| formula | space group | case | method | remark | result | experiment |
|---|---|---|---|---|---|---|
| WO2 (tungsten oxide) | Pbcn | - | TASK | - | calculated electronic band gap 0.00 eV | - |
| Sc2Ge2O5 | P-3m1 | - | GW (G0W0 from r2SCAN) | - | calculated electronic band gap 1.56 eV | - |
| NiSbSn | R-3m | (0001) in-plane biaxial strain of -1.5%, no out-of-plane cell relaxation | rSCAN | - | electronic DOS in a window of about ±0.2 eV centered on the Fermi energy 0.474 states/eV per atom | - |
| InGaSSe | Pmn21 | - | HSE06@PBE | - | calculated electronic band gap 2.18 eV | - |
| CsAgS3 (cesium silver sulfide) | C2/c | (001) in-plane biaxial strain of +2%, no out-of-plane cell relaxation | hybrid DFT (HSE06) | - | calculated electronic band gap 2.51 eV | - |
| BaPbCl | R-3m | - | HSE06+D3(BJ) | - | cell volume per atom 33.4 Å³/atom | - |
| CaIn2S4 | I422 | - | MACE-MPA-0 (machine-learned potential) | - | cell volume per atom 25.0 Å³/atom | CaIn2S4 (Fd-3m): volume 22.33 Å³/atom (diffraction) |
| Fe3Co3Ni intermetallic | I4mm | - | DFT-PBEsol | - | isotropic aggregate VS 2.974 km s⁻¹; Debye temperature (elastic) 450.7 K | - |
| BaAl2Ti2O8 (barium aluminum titanium oxide) | P-3 | - | SevenNet-l3i5 (machine-learned potential) | without LO-TO splitting | top zone-centre optical mode 966 cm^-1 | - |
| MgZn5O6 (magnesium zinc oxide) | C222 | ε_biax = -1.6% in the (010) plane | HSE06+D3(BJ) | - | calculated electronic band gap 2.78 eV | - |
| Rb3ReO4 (rubidium rhenium oxide) | Imm2 | - | TASK | - | median optical excitation energy 9.110 eV | - |
| VPtS2Se2 | Pm | - | OFR2 | - | maximum atom-resolved spin moment 1.161 μB | - |
| Na4TeO5 | I4 | ε_biax = +1% in the (110) plane | hybrid DFT (HSE06) | - | average electron effective mass 0.48 m₀ | - |
| NbS2 (niobium sulfide) | Pa-3 | - | rMS-RPBEl | doubtful: it includes the strain energy of another functional's geometry | ΔHf -0.46 eV per atom | NbS2 (phase not stated): formation enthalpy -356 kJ/mol (298.15 K) |
| W2TiO6 (tungsten titanium oxide) | P-6m2 | - | r2SCAN+rVV10 | - | cell volume per atom 11.6 Å³/atom | - |
| Zn3CuO | Pm-3m | - | PET-OMat-S (machine-learned potential) | - | cell volume per atom 14.1 Å³/atom | - |
| MnIrNiAl intermetallic | Pmmm | - | PET-OMat-S (machine-learned potential) | - | cell volume per atom 13.1 Å³/atom | - |
| Ru3Mo3Ni2 | P4mm | - | MS0 | - | calculated electronic band gap 0.00 eV | - |
| güggenite (MgCu2O3) | - | - | DFT (r2SCAN) | - | longest O–neighbour distance in the first coordination sphere 2.145 angstrom | - |
| SnTeS4 | P2/m | +1.5% shear strain between [100] and [010] | HSE06+D3 | - | average electron effective mass 0.45 m₀ | - |
| Nb2CoNiSi2 (niobium cobalt nickel silicide) | R-3m | - | RPA@r2SCAN | - | ΔHf 0.01 eV per atom | - |
| Sr4Sc2C | I41/amd | - | DFT (r2SCAN) | - | length of lattice vector a 5.493 angstrom; lattice parameter c 34.08 angstrom; theoretical density 2.922 g/cc; average nearest-neighbor distance ⟨dNN⟩ 2.858 angstrom; shortest C–neighbor distance in the first coordination shell 2.663 angstrom; longest C–neighbour distance in the first coordination sphere 2.755 angstrom | - |
| MoPd4 intermetallic | I4/m | - | TPSS | - | calculated electronic band gap 0.00 eV | - |
| Mn6Si (manganese silicide) | R-3m | - | r2SCAN+rVV10 | doubtful: the run may have ended in a false, metastable or unconverged electronic or spin state | cell volume per atom 14.2 Å³/atom | - |